First-principles data

compound	space group	case	experiment	functional	remark	result
Lu2PN	P4/mmm	-	-	GGA-PBE	-	bulk modulus 111 GPa
LiP2VSe6	C2	-	-	DFT-LDA	doubtful: the average over energy may be far from the value at the Fermi level itself, and can even change the other way	density of states within about 0.2 eV of the Fermi level 0.550 states/eV per atom
h-InMnO3	P6_3cm	-	ordered moment = 3.25 μB (hexagonal manganite, for Mn, 1.5 K, neutron powder diffraction)	r²SCAN	-	largest spin moment on one atom 3.680 μB
Ta3S2	Aem2	under biaxial strain of +3% in the (100) plane	unstrained Ta3S2 (Aem2): volume = 18.05 Å³/atom (diffraction)	CHGNet 0.3.0 (machine-learned potential)	-	volume 19.0 Å³/atom
α-SnSe	Pnma	+1.2% biaxial strain in the (100) plane	unstrained SnSe (Pnma): band gap = 0.9 eV (approximate)	GW (G₀W₀@PBE)	-	calculated band gap 0.89 eV
MnTe	P63/mmc	-	volume = 25.08 Å³/atom (diffraction)	GGA-PBEsol	-	volume 21.5 Å³/atom
In4GaSb5	R3m	at a pressure of 3 GPa	-	DFT-LDA	-	volume 31.0 Å³/atom
Al3Se2S	-	2D slab	-	r²SCAN	-	electron affinity 3.86 eV
Cd4Te3Se	P-43m	under biaxial strain of +1% in the (111) plane	-	GGA-PBE	-	volume 35.0 Å³/atom
SiO2	P1	+1% biaxial strain in the (001) plane, other dimensions held	-	DFT-LDA	doubtful	hole mass (harmonic mean over directions) 4.523 m_e
Ta2Nb2C2TeS	Pmm2	-	-	GGA-PBEsol	-	density of states within about 0.2 eV of the Fermi level 0.382 states/eV per atom
Y4Cr3O12	R-3	-	-	r²SCAN	-	net moment 0.32 μB/atom
Sb2Se2Te	-	2D slab	-	GGA-PBEsol	doubtful	electron affinity 4.77 eV
NbTi3Si8	Pmm2	+2% strain along [100], no Poisson relaxation	-	GGA-PBEsol	-	energy relative to the unstrained cell 4.546 meV/atom; uniaxial stress, positive in tension 5.394 GPa
antiperovskite Sc3BIn	Pm-3m	-	-	BLYP	-	density of states within about 0.2 eV of the Fermi level 0.966 states/eV per atom
Ge7Si	P3m1	-	-	DFT-LDA	-	lattice constant a 3.951 Å; lattice constant c 12.97 Å; density 5.082 g/cm³; mean distance to the nearest neighbour 2.412 Å
rutile-type FeF2	-	cell parameters taken from MnF2	FeF2 (amorphous): saturation moment per atom = 1.3 μB (film, approximate; saturated at high field, below 21 K, magnetization)	AM05	-	net moment 1.33 μB/atom
Ga2PAs	P-4m2	cell parameters taken from In2PAs	-	GGA-PBE	-	mean distance to the nearest neighbour 2.616 Å; mean distance from the Ga site to its 4 nearest neighbours 2.631 Å
Pd2Se3S	P21	+1% uniaxial strain along [010]	-	rSCAN	-	calculated band gap 0.00 eV
Pb2HfZrO6	P4mm	under biaxial strain of +1.6% in the (110) plane	-	GGA-PBEsol	-	energy relative to the unstrained cell 5.559 meV/atom; mean in-plane stress, positive in tension 3.965 GPa
InAlO3	Pm-3m	at a pressure of 9 GPa	-	GGA-PBE	-	lattice constant a 3.656 Å; density 6.448 g/cm³; mean distance to the nearest neighbour 1.980 Å; shortest distance from In to its first shell of neighbours 2.585 Å; longest distance from In to its first shell of neighbours 2.585 Å; change in volume -4.449 %
B3NPAs	Cm	at a pressure of 2.5 GPa	-	r²SCAN	-	volume 10.3 Å³/atom
Al2Cu	P-3m1	under biaxial strain of -2% in the (0001) plane	-	GGA-PBEsol	-	strain normal to the (0001) plane 1.035 %
MoWS4	-	sheet, +4.5% uniaxial strain in its plane, at right angles to a shortest lattice vector, other dimensions held	-	GGA-PBE	-	mean electron mass 0.35 m_e
NbTa	R-3m	on the lattice of NbMo	-	PW91	-	density of states within about 0.2 eV of the Fermi level 1.151 states/eV per atom
La3ReO8	Cmcm	-	-	GGA-PBEsol	-	longest distance from Re to its first shell of neighbours 1.951 Å
GaAlN2	P3m1	under biaxial strain of -2.4% in the (11-20) plane	-	CHGNet 0.3.0 (machine-learned potential)	-	energy relative to the unstrained cell 10.38 meV/atom; mean in-plane stress, positive in tension -6.187 GPa
1T-IrTe2	-	-	IrTe2 (C2): volume = 23.77 Å³/atom (100 K, diffraction)	GGA-PBEsol	-	volume 23.8 Å³/atom
BiI3	-	sheet	-	optB88-vdW	-	ionization energy 6.83 eV
Y2AlP3	P-6m2	-	-	PET-OMAD-S (machine-learned potential)	-	volume 20.4 Å³/atom
Cd5HgS3Se3	Cm	-	-	Stillinger-Weber (force field)	without LO-TO splitting	top optical phonon 362 cm-1
BiCl3	-	2D slab, -1.6% in-plane uniaxial strain perpendicular to the shortest lattice vector	-	DFT-LDA	-	ionization energy 7.82 eV